First-principles data

PET-MAD-S 1.6 (machine-learned potential) gives Ti2TaVSi8 (space group C222) a B0 of 150 GPa.
r²SCAN gives rutile magnesium difluoride (space group P42/mnm, No. 136) (remark: doubtful: it includes the strain energy of another functional's geometry) an energy difference ΔE with respect to the Pa-3 phase of -58.55 meV per atom.
PET-MAD-S 1.6 (machine-learned potential) gives caesium peroxide (space group Immm, No. 71) (remark: without LO-TO splitting) a highest optical phonon frequency at Γ of 831 cm⁻¹. Experimentally, it has a highest zone-centre phonon of 742 cm⁻¹ (by Raman scattering).
PBEsol predicts that Pd5La (space group P6/mmm, No. 191) has a D(E) averaged from about 0.2 eV below to about 0.2 eV above EF of 0.823 states/eV per atom.
PBE predicts that Nb2GaC MAX phase (space group P63/mmc) has an atomic volume of 14.6 Å³ per atom.
HSE06 gives SiGe (space group P-6m2, No. 187) (at 0.5 GPa) a theoretical Eg (direct) of 0.849 eV.
PBEsol gives AlTaO4 (space group C2/c) (+1.5% biaxial strain in the (001) plane) an atomic volume of 9.6 Å³ per atom. In experiments on unstrained AlTaO4 (C2/m), the volume is 11.73 Å³/atom (diffraction).
PBEsol gives Be2Mg2TeSe3 (space group R3m, No. 160) (remark: without LO-TO splitting) a highest optical phonon frequency at Γ of 530 cm⁻¹.
PBEsol gives In6Te7 (space group P21/m, No. 11) a lattice constant a of 9.891 Å, a unit-cell parameter b of 4.360 Å, a length of lattice vector c of 18.44 Å, a ρ of 6.702 g/cm^3, a mean nearest-neighbour distance of 2.931 Å and a β (conventional cell) of 99.61 deg.
r²SCAN gives Ag3PS3 (space group R3c, No. 161) an average electron effective mass of 0.47 m_0.
r²SCAN predicts that ZrTa2IrCo8 (space group Cm) has a D(E) averaged from about 0.4 eV below to about 0.4 eV above EF of 1.042 states/eV per atom.
rVV10 predicts that CdCl2-type cobalt dichloride (+1.6% axial strain along [11-20] at fixed cross-section) has a mean nearest-neighbour distance of 2.451 Å, a shortest center-to-vertex distance in the Cl coordination polyhedron of 2.451 Å and a longest center-to-vertex distance in the Cl coordination polyhedron of 2.468 Å.